DFT results

In₄N₃As in Amm2, (010) in-plane biaxial strain of -2%
functional: DFT (LDA)
calculated energy band gap: 0.00 eV

ordered CdS₀.₈Se₀.₂ in I4̄m2
functional: B3LYP
calculated energy band gap: 2.22 eV

Zr3TiN4 in P4/mmm
functional: DFT (LDA)
calculated energy band gap: 0.00 eV

RePt₃SSe₇ in P3m1
functional: DFT (LDA)
calculated energy band gap: 0.00 eV

cubic diamond (carbon)
functional: DFT-PBE
calculated energy band gap: 4.12 eV
expt.: band gap = 5.5 eV (diamond)

ScFeGe in P6̄2m, lattice parameters set to ScRuGe values
functional: DFT-PBEsol
calculated energy band gap: 0.00 eV

ordered In₀.₅Al₀.₅P in R3m, under 8 GPa pressure
functional: DFT-PBE
calculated energy band gap: 1.19 eV
expt.: In0.5Al0.5P (zincblende random alloy, F-43m): smallest direct gap = 2.6 eV (film, low-temperature optical absorption)

rock salt strontium monoselenide in Fm3̄m, uniaxial [001] strain of -2.4%
functional: PBE0
calculated energy band gap: 4.04 eV
expt.: unstrained SrSe (NaCl type, Fm-3m): band gap = 3.81 eV (single crystal, 2 K, indirect, X conduction band to Gamma valence band)

copper indium oxide in P3m1, (0001) in-plane biaxial strain of -2.25%
functional: DFT-PBEsol
calculated energy band gap: 0.00 eV

InAlO₃ in R3c, lattice parameters set to GaAlO₃ values
functional: HSE06@PBE
calculated energy band gap: 4.60 eV

MgCdSSe in Pmm2
functional: DFT-r2SCAN
calculated energy band gap: 2.17 eV

Pb₂AlNbO₆ in P4/mmm
functional: rSCAN
calculated energy band gap: 1.14 eV